Simulation summary

At the DFT (PBE) level, orthorhombic Co1 Fe5 Mn2 [Amm2, No. 38] shows a calculated E_gap of 0.00 eV. At the DFT (PBE) level, CsCl-type NiAl shows a calculated E_gap of 0.00 eV. Experimentally, it has a band gap of 0 eV (CsCl structure, metallic, no gap). According to DFT (PBEsol), monoclinic Hf1 N7 Nb4 Ta2 [C2/m, No. 12] has a calculated E_gap of 0.00 eV. At the WC level, zinc-blende AlAs [F-43m, No. 216] (under biaxial strain of -2% in the (001) plane) shows a calculated E_gap of 1.36 eV. When unstrained AlAs (F-43m) is measured, the band gap is 2.16 eV. At the DFT (PBE) level, rock-salt TaC [Fm-3m, No. 225] (under biaxial strain of -0.8% in the (001) plane) shows a calculated E_gap of 0.00 eV. At the HSE06 hybrid DFT level, alpha-PbO2 (remark: doubtful: the step to a band edge, which was taken from another method's bands, may not hold here) shows a calculated E_gap of 0.00 eV. In the lab, PbO2 (β, P42/mnm) shows an optical gap of 1.7 eV. At the PBE+D3(BJ) level, a nanosheet of Cu1 I2 O2 Sr2 (biaxially strained in plane by -1%) shows a calculated E_gap of 0.00 eV. At the PBE+D3 level, In6S2Se3Te4 [Cm] (on the lattice of Sb6S2Se3Te4) shows a calculated E_gap of 0.21 eV. According to DFT-LDA, trigonal ordered W0.25Mo0.75S1.75Te0.25 [P3m1, No. 156] (under biaxial strain of +1% in the (0001) plane) has a calculated E_gap of 0.20 eV. At the revPBE level, Mo2Rh [Fm-3m] shows a calculated E_gap of 0.00 eV. According to DFT (PBE), Ge3N4 [I-43d] (+0.75% biaxial strain in the (111) plane) has a calculated E_gap of 1.76 eV. At the HSE06@PBE level, cubic ordered ZnS0.5Se0.5 [F-43m, No. 216] shows a calculated E_gap of 2.45 eV. At the AM05 level, tetragonal O6 Sn1 Sr2 Ti1 [P4/mmm, No. 123] (fixed Ba2TiSnO6 cell) shows a calculated E_gap of 1.71 eV. According to DFT (PBEsol), RuCo3Si8 [R-3m] (at 2 GPa) has a calculated E_gap of 0.00 eV. According to WC, tetragonal Ag1 H4 Na1 Pd1 [P4/nmm, No. 129] has a calculated E_gap of 0.50 eV. According to GW (G0W0 from PBE), brucite MgH2O2 [P-3m1, No. 164] ([0001], [1-100] shear strain component = +6.75%) has a calculated E_gap of 7.41 eV. According to DFT (PBEsol), zinc-blende InSb (+2% [001] uniaxial strain) has a calculated E_gap of 0.00 eV. Experimentally, unstrained InSb (cubic, F-43m) has a band gap of 0.18 eV (300 K). According to DFT (PBE), HfNb2C3 [C2/m] (C2/m order with 44% unlike pairs) has a calculated E_gap of 0.00 eV. According to mBJ, rhombohedral Ni1 O3 Zr1 [R3c, No. 161] has a calculated E_gap of 4.29 eV. At the SCAN level, hexagonal La1 Zn2 [P6/mmm, No. 191] shows a calculated E_gap of 0.00 eV. At the TPSS level, trigonal Ag1 Sb1 Se2 [P3m1, No. 156] shows a calculated E_gap of 0.54 eV. When Ag1 Sb1 Se2 (Fm-3m) is measured, the band gap is 0.58 eV (298 K). At the RPBE level, tetragonal ordered Rb0.5K0.5Cl [P4/mmm, No. 123] (ε = -2.4% along [001], all other strain components zero) shows a calculated E_gap of 5.11 eV. At the HSE06@PBE level, orthorhombic Au1 Li1 O1 [Fddd, No. 70] shows a calculated E_gap of 1.37 eV. According to GW (G0W0 from PBE), ZnO [P63/mmc] has a calculated E_gap of 1.82 eV. In the lab, ZnO (hexagonal) shows a band gap of 3.2 eV (300 K, direct).